{"compound": "Lu2S3", "space_group": "Pnma", "system": "on the lattice of Sb2S3", "observed": "Lu2S3 (R-3c): highest zone-centre phonon = 312 cm⁻¹ (doped, highest Raman peak)", "method": "PET-OMat-S+D3(BJ) (machine-learned potential)", "remark": "without LO-TO splitting", "highest zone-center phonon [cm⁻¹]": 303}
{"compound": "NbTiCN", "space_group": "P-6m2", "method": "optB88-vdW", "theoretical band gap [eV]": 0.00}
{"compound": "NaLiMgTe2", "space_group": "P3m1", "method": "PBEsol", "electron effective mass [electron masses]": 0.18}
{"compound": "Hf3S4Se2", "space_group": "P3m1", "method": "SOGGA11", "electron effective mass [electron masses]": 0.57}
{"compound": "LuNbS4", "space_group": "C2/c", "method": "r2SCAN", "lattice constant a [Å]": 7.761, "lattice constant b [Å]": 13.34, "lattice constant c [Å]": 6.103, "density [g/cm³]": 5.223, "mean distance to the nearest neighbour [Å]": 2.435, "β of the conventional cell [°]": 127.1}
{"compound": "PbGe5Si2", "space_group": "P3m1", "method": "HSE06", "density of states within about 0.2 eV of the Fermi level [states/eV per atom]": 0.100}
{"compound": "Pt3Ni2", "space_group": "C2/m", "system": "on the lattice of Rh3Ni2", "method": "HSE06", "remark": "doubtful: the cell isn't fully relaxed", "density of states within about 0.2 eV of the Fermi level [states/eV per atom]": 0.353, "spin polarisation near the Fermi level [%]": -35.38, "largest spin moment on one atom [μB]": 1.184}
{"compound": "ordered Sn0.375Si0.125Ge0.5", "space_group": "Cm", "system": "+3% uniaxial strain along [001]", "method": "r²SCAN+SOC", "theoretical band gap [eV]": 0.00}
{"compound": "wurtzite AlSb", "space_group": "P63mc", "system": "-0.75% biaxial strain in the (0001) plane", "observed": "unstrained AlSb (F-43m): band gap = 1.58 eV (indirect)", "method": "DD-PBE0", "theoretical band gap [eV]": 1.47}
{"compound": "MgPb2SnSe4", "space_group": "C2/m", "system": "at 3 GPa", "method": "HSE06", "lattice constant a [Å]": 13.84, "lattice constant b [Å]": 4.135, "lattice constant c [Å]": 7.207, "density [g/cm³]": 7.149, "mean distance to the nearest neighbour [Å]": 2.834}
{"compound": "MgCdO2", "space_group": "R-3m", "system": "+1.6% biaxial strain in the (0001) plane", "method": "PBEsol", "lowest optical phonon at the zone centre (negative if imaginary) [cm⁻¹]": 153.4, "mean lattice thermal conductivity at 300 K [W/(m K)]": 6.282, "lattice thermal conductivity across the c axis at 300 K [W/(m K)]": 6.471, "lattice thermal conductivity along the c axis at 300 K [W/(m K)]": 5.902, "mean lattice thermal conductivity at 300 K with a single isotope of each element [W/(m K)]": 6.402}
{"compound": "ordered Zn0.2Hg0.8S0.8Te0.2", "space_group": "I-4", "method": "MACE-MPA-0 (machine-learned potential)", "lowest optical phonon at the zone centre (negative if imaginary) [cm⁻¹]": 21.82}